Computed values

- ScRh2Si2 in I4/mmm, (001) face: DFT (r2SCAN) work function 3.31 eV
- V3O6(AsO4) in P-4m2: r2SCAN+U elastic shear modulus 34 GPa, Young's modulus E 83 GPa
- TiFeCoSi in F-43m: DFT (r2SCAN) maximum local magnetic moment 1.18 Bohr magnetons, net magnetization 0.00 T, magnitude of the spin polarization at the Fermi level 0.00 %, energetic preference for ferromagnetism over the lowest-lying alternative ordering -32 meV per magnetic atom [lab value: saturation moment per atom = 0.3108 μB (magnetometry)]
- SmPt2Si2 in P4/nmm, (100) surface: DFT (r2SCAN) work function 4.24 eV
- monoclinic Cu2SiS3 in Cc: hybrid DFT (HSE06) theoretical E_g^dir 2.46 eV [lab value: band gap = 2.56 eV (powder)]
- Ta4BeB3 in Pmm2: DFT (r2SCAN) V/N 11.6 A^3/atom
- CuFeO(PO4) in Pnma: r2SCAN+U V/N 10.8 A^3/atom [lab value: volume = 10.77 Å³/atom (diffraction)]
- CeMnH4 in Cmcm: a test of r2SCAN's magnetic order (no splitting calculated) (remark: not an altermagnet) average altermagnetic splitting ⟨ΔE⟩ from HSE06 0.000 eV